First-principles data

PBEsol gives rutile MgF₂ a low-frequency dielectric constant of 5.3. In experiments on it, the static permittivity is 5.5.

LDA gives Sn₃Ge₅ in P4̄3m, no. 215 an electronic DOS in a window of about ±0.4 eV centered on the Fermi energy of 0.054 states/eV per atom, a VRH shear modulus G of 39.55 GPa, a polycrystalline Young's modulus (Hill) of 96.96 GPa, a mixing energy relative to Sn and Ge in the Fd3̄m structure of 52.37 meV atom⁻¹, a VRH Poisson's ratio of 0.226 and a H_V (empirical estimate) of 5.972 GPa.

PBE gives the point defect Si_N (site 2 of 7) in AlGaIn₅N₇ in Cm, no. 8 (1 in 21) an energy of substitution of 3.04 eV.

rev-vdW-DF2 gives a (110) slab of WGeSi in I4mm, no. 107 (13.8 Å film) an electronic DOS in a window of about ±0.2 eV centered on the Fermi energy of 0.570 states/eV per atom.

PBEsol predicts that Li2TaNbO6 in R3 has an elastic stiffness constant C44 of 74.44 GPa, a VRH Poisson's ratio of 0.238, a longitudinal wave speed c_L in a polycrystal of 6.069 km/s, a transverse sound velocity v_t of the polycrystalline aggregate of 3.559 km/s and a Debye characteristic temperature from elastic data of 536.4 K.

PBEsol predicts that a (010) slab of AlScN₂ in Pmmn, no. 59 (10.9 Å film) has an average distance from each atom to its closest neighbor of 2.079 Å, a separation of the film's two opposite outermost atomic planes of 8.750 Å and a minimum distance between any two atoms of 2.032 Å.

r2SCAN+rVV10 predicts that a nanosheet of SnSb₂Te₄ in R3̄m, no. 166 (2 layers) has an IP of 4.78 eV.

PBE predicts that the point defect Pb_Zr (next to 2 C and 4 N) in Zr₄CN₃ in Pm3̄m, no. 221 (25% Pb) has an electronic DOS in a window of about ±0.4 eV centered on the Fermi energy of 0.318 states/eV per atom.

r2SCAN gives a (001) slab of rutile HfO₂ (8.0 Å film) a conduction band minimum below the vacuum level of 1.65 eV. Experiment gives HfO2 (phase not stated) an electron affinity of 2.5 eV.

PBEsol gives Li₃NaGe₈N₁₂ in Cm, no. 8 a mean separation ⟨d⟩ between lithium and its 4 closest neighbors of 2.152 Å and a mean separation ⟨d⟩ between sodium and its 4 closest neighbors of 2.305 Å.

r2SCAN predicts that a (110) slab of zinc blende BP (6.4 Å film) has an average distance from each atom to its closest neighbor of 1.910 Å, a separation of the film's two opposite outermost atomic planes of 5.081 Å and a minimum distance between any two atoms of 1.887 Å.

LDA gives CaCu5-type Co₅La an electronic DOS in a window of about ±0.4 eV centered on the Fermi energy of 1.620 states/eV per atom, a spin polarisation in the vicinity of the Fermi level of -58.36 % and a largest atomic spin magnetic moment of 1.371 μ_B. Measurements on Co5La (P6/mmm) find an ordered moment of 1.6 μB (for Co, 293 K, time-of-flight neutron powder diffraction).